formula & space group & system & functional & result & experiment \\
\hline
B27 iron monoboride & - & - & DFT (PBEsol) & DOS near E_F (about ±0.2 eV) 0.797 states/eV per atom; near-E_F spin polarization -73.93 %; max. atomic spin moment m_s 1.206 Bohr magnetons & ordered moment = 1.1 μB (for Fe, 4 K, magnetisation) \\
trigonal Co3AlFe2 & P-3m1 & - & DFT (PBE) & magnetic moment per atom 1.6 μ_B/atom & - \\
hcp Cd & P63/mmc & (10-10) surface, 7.6 Å film & PBE+D3 & DOS near E_F (about ±0.4 eV) 0.381 states/eV per atom & - \\
monoclinic Ba2SnPbS4 & P21 & - & PET-OMat-S (machine-learned potential) & Hill-averaged shear modulus G_H 13.54 GPa; Young's modulus (Voigt–Reuss–Hill average) 34.40 GPa; frequency of the highest optical mode at Γ in the computed cell 252.0 cm^-1; formation energy referenced to the P21/c phases of BaSnS2 and BaPbS2 1.575 meV atom⁻¹; isotropic Poisson ratio (VRH) 0.271; longitudinal sound velocity v_l (polycrystalline) 2.997 km s⁻¹ & - \\